Computed values

crystal & space group & theory & average volume per atom [A^3/atom] & expt. \\
\hline
NaPdH & P4/mmm & DFT-r2SCAN & 14 & - \\
tetragonal Ti5Rh4Pb2 & I4/mmm, #139 & r²SCAN+rVV10 & 18 & - \\
orthorhombic LuOF & Fddd, #70 & DFT-r2SCAN & 13 & - \\
tetragonal TlPb2O2Br & P4/nmm, #129 & HSE06+D3 & 23 & - \\
trigonal Ga2Ti2V2N3 & P-3m1, #164 & DFT-r2SCAN & 11 & - \\
cubic TlTe & Fm-3m, #225 & DFT-PBE & 34 & TlTe (I4/mcm): volume = 32.37 Å³/atom (diffraction) \\
monoclinic BaAcAg2 & P2_1/m, #11 & DFT-r2SCAN & 34 & - \\
Mn4CoSb4 & Pmm2 & DFT-r2SCAN & 20 & - \\
rhombohedral Zr2Pd2P3 & R-3m, #166 & DFT-r2SCAN & 17 & - \\
tetragonal Dy2Ru3Ge5 & P4/mnc, #128 & DFT-r2SCAN & 17 & volume = 17.01 Å³/atom (298 K, diffraction) \\
orthorhombic CaFeO3 & Imma, #74 & r²SCAN+U & 11 & - \\
hexagonal La3CuHfS7 & P6_3, #173 & DFT-r2SCAN & 24 & - \\